With r2SCAN, we obtain for TiV (P21/m) a volume per atom of 15.2 Å^3/atom.
Calculations on rhombohedral B4Al3Sb4As3 (R3m, No. 160) with r2SCAN yield a volume per atom of 20.4 Å^3/atom.
Calculations on NbMo3 (Immm) with r2SCAN+SOC yield a volume per atom of 16.2 Å^3/atom.
Calculations on tetragonal Ca4Sr2Ba2Si3Ge (I4mm, No. 107) with PBEsol yield a volume per atom of 31.4 Å^3/atom.
With PET-OMat-S (machine-learned potential), we obtain for orthorhombic Mo2TiSb (Ama2, No. 40) a volume per atom of 16.8 Å^3/atom.
Calculations on Te (R-3) (at 1.5 GPa) with r2SCANh yield a volume per atom of 34.1 Å^3/atom. Experiment gives Te (P3121) at ambient pressure a volume of 33.94 Å³/atom (diffraction).
With HSE06, we obtain for hexagonal NiAu3 (P6_3/mmc, No. 194) a volume per atom of 15.8 Å^3/atom.
With HISS, we obtain for triclinic ordered Zr0.5Ti0.5Se2 (P-1, No. 2) a volume per atom of 22.5 Å^3/atom. Measurements on Zr0.5Ti0.5Se2 (P2/m) find a volume of 23.13 Å³/atom (diffraction).
Calculations on hexagonal Ga2Ni3Ba (P6/mmm, No. 191) with HSE06 yield a volume per atom of 16.7 Å^3/atom.
Calculations on Zn4SeS2Te (Cm) with PET-OMat-S (machine-learned potential) yield a volume per atom of 23.3 Å^3/atom.
Calculations on rhombohedral Nb2VC2 (R-3m, No. 166) with r2SCAN+D3(BJ)+SOC yield a volume per atom of 11.9 Å^3/atom.
Calculations on monoclinic Y2O3 (C2/m) (+1.5% uniaxial strain along [100]) with PBEsol yield a volume per atom of 13.6 Å^3/atom. In the lab, unstrained Y2O3 (Ia-3) shows a volume of 14.91 Å³/atom (diffraction).
With PBEsol+D3, we obtain for tetragonal K2SCl4IBr (I4, No. 79) (remark: doubtful) a volume per atom of 27.1 Å^3/atom.
Calculations on NiAgAl2 (R3m) with r2SCAN yield a volume per atom of 14.6 Å^3/atom.
Calculations on trigonal Ti2WTaC4 (P3m1, No. 156) with SOGGA yield a volume per atom of 10.6 Å^3/atom.
With r2SCAN, we obtain for MgZn4SSe4 (R3m) (at 4.5 GPa) a volume per atom of 21.4 Å^3/atom.
With PBEsol, we obtain for tetragonal PbPtMg2Sr (I4mm, No. 107) a volume per atom of 24.8 Å^3/atom.
With PET-OMAD-S (machine-learned potential), we obtain for rhombohedral LaPO3 (R3m, No. 160) a volume per atom of 15.8 Å^3/atom.
With MS0, we obtain for NiAs-type MgSe (biaxially strained by +1.5% in the (0001) plane) a volume per atom of 21.0 Å^3/atom.
With PBEsol, we obtain for Mn2Sn (P4/nmm) (remark: doubtful) a volume per atom of 15.2 Å^3/atom. In experiments on Mn2Sn (P63/mmc), the volume is 15.48 Å³/atom (diffraction).
Calculations on rhombohedral HfScN2 (R-3m, No. 166) with SG4 yield a volume per atom of 11.2 Å^3/atom.
Calculations on TiCr2 (Fd-3m) (+1.5% biaxial strain in the (001) plane) with MACE-MPA-0 (machine-learned potential) yield a volume per atom of 13.6 Å^3/atom. In experiments on unstrained TiCr2 (P63/mmc), the volume is 14.05 Å³/atom (diffraction).
With LDA, we obtain for cubic NbBaO3 a volume per atom of 13.5 Å^3/atom. Measurements on it find a volume of 13.18 Å³/atom (diffraction).
With LDA, we obtain for hexagonal Mo2PtWS8 (P-6m2, No. 187) a volume per atom of 17.1 Å^3/atom.
Calculations on hexagonal Ga2Sb (P6_3/mmc, No. 194) with r2SCAN yield a volume per atom of 21.9 Å^3/atom.
Calculations on SrMoAsO6 (P312) with PBEsol+U yield a volume per atom of 13.4 Å^3/atom.
With HSE06, we obtain for CsClF6 (R-3m) (-2% uniaxial strain along [11-20]) a volume per atom of 19.2 Å^3/atom.
Calculations on YZn2GaAl (Imm2) with LDA yield a volume per atom of 17.0 Å^3/atom.
Calculations on GeSe2 (P63mc) (-4.5% biaxial strain in the (0001) plane) with rVV10 yield a volume per atom of 22.8 Å^3/atom.
Calculations on Ga4AlAs5 (Imm2) with PET-OMat-S (machine-learned potential) yield a volume per atom of 23.8 Å^3/atom.
Calculations on Nb2CN (Imm2) with HSE06 yield a volume per atom of 11.0 Å^3/atom.
With r2SCAN+rVV10, we obtain for rhombohedral AlSiS (R-3m, No. 166) (biaxially strained by -0.75% in the (0001) plane) a volume per atom of 21.1 Å^3/atom.